- MgRuP2 (R3m), at 4 GPa: r2SCAN meta-GGA DOS near EF (about ±0.2 eV) 0.800 states/eV per atom, mean carrier speed at the Fermi energy 3.602 10⁵ m/s
- Hf2Zr2NbN5 (I4/mmm), at 5 GPa: DFT (PBEsol) DOS near EF (about ±0.2 eV) 0.300 states/eV per atom
- TiAl2 (Cmmm), +1.5% biaxial strain in the (001) plane: DFT (PBE) DOS near EF (about ±0.2 eV) 0.459 states/eV per atom, strain energy per atom 4.752 meV atom⁻¹, direction-averaged in-plane stress σip (positive for tension) 2.998 GPa
- Ba₂RuPbO₆ (barium ruthenium lead oxide) (P4/mmm), under uniaxial strain of +2.4% in the [100] direction: DFT (PBEsol) (remark: doubtful) DOS near EF (about ±0.2 eV) 0.177 states/eV per atom, spin polarization near EF -24.22 %
- S (R-3m): PBE+D3(BJ) DOS near EF (about ±0.2 eV) 0.441 states/eV per atom, mean carrier speed at the Fermi energy 14.96 10⁵ m/s, ΔE relative to P3221 389.8 meV atom⁻¹
- VWCrN3 (P3m1), on the lattice of TaWCrN3: LDA (VWN) DOS near EF (about ±0.2 eV) 0.620 states/eV per atom
- NbSi₄C₅ (I-4m2): DFT (PBEsol) DOS near EF (about ±0.2 eV) 0.289 states/eV per atom
- TiNb₂CN₂ (Imm2): LAK DOS near EF (about ±0.2 eV) 0.318 states/eV per atom
- RuCoIrSi₆ (ruthenium cobalt iridium silicide) (P3m1): DFT (PBE) DOS near EF (about ±0.2 eV) 0.363 states/eV per atom
- SnMoTe4 (P3m1), at 4 GPa: r²SCAN+rVV10 DOS near EF (about ±0.2 eV) 0.579 states/eV per atom
- HfZrN₂ (hafnium zirconium nitride) (P-6m2): DFT (PBEsol) DOS near EF (about ±0.2 eV) 0.258 states/eV per atom
- D023 ZrAl3 (I4/mmm): r2SCAN meta-GGA DOS near EF (about ±0.2 eV) 0.253 states/eV per atom, melting point 1900 K [measured: melting point = 1850 K (roughly)]
- Zr₃CN (R-3), +1.6% [0001] uniaxial strain, lateral dimensions fixed: DFT (PBE) DOS near EF (about ±0.2 eV) 0.721 states/eV per atom
- Hf₂VTiN₄ (hafnium vanadium titanium nitride) (Cmmm): DFT (PBEsol) DOS near EF (about ±0.2 eV) 0.406 states/eV per atom, spin polarization near EF -4.15 %, largest local spin magnetic moment μ_spin 1.141 μ_B
- B2 NiAl (Pm-3m), (111) in-plane biaxial strain of +1.5%, no out-of-plane cell relaxation: DFT (PBE) DOS near EF (about ±0.2 eV) 0.435 states/eV per atom, mean carrier speed at the Fermi energy 6.852 10⁵ m/s, strain energy per atom 6.341 meV atom⁻¹, direction-averaged in-plane stress σip (positive for tension) 5.509 GPa
- VNi₃Si₄ (vanadium nickel silicide) (Pm): DFT (PBEsol) DOS near EF (about ±0.2 eV) 0.447 states/eV per atom